Computed values

DFT (PBE) gives the (110) surface of MoCoSi (F-43m) (9.8 Å film) a vacuum work function of 4.67 eV.

DFT (PBEsol) gives sodium iodide (NaI) (Fm$\bar{3}$m) a mean atomic volume of 32.9 A^3/atom. When it is measured, the volume is 33.90 Å³/atom (diffraction).

DFT (PBEsol) predicts that the (010) surface of Nb2W3 (Fmmm) (9.0 Å film) has a vacuum work function of 4.69 eV.

EAM (force field) predicts that CoFe (010) (Cmme) (8.1 Å film) has a surface energy of 1.75 J/m^2.